Compound  Symmetry  System  Functional  Remark  Result  expt.
CaCuSb  P63/mmc  -  r²SCAN  -  atomic volume 23 Å³/atom  volume = 23.29 Å³/atom (diffraction)
(001) tetragonal Li4CaO surface  P4/nmm, #129  -  r²SCAN  on the CaO side of (001), N next to Ca, H to O  E_ads(dissociated NH3, adjacent fragments, r2SCAN) -0.15 eV  -
AcBi12Sc11O36  P1  -  r²SCAN  -  theoretical density 7.52 g cm⁻³; cohesive energy Ec 5.49 eV per atom  -
tetragonal ThTiSi  I4/mmm, #139  N_i  r²SCAN  -  interstitial nitrogen binding energy 3.86 eV; ΔV on adding one N atom -0.2 Å3; net cell magnetic moment change ΔM for one added N atom 5.5 Bohr magnetons  -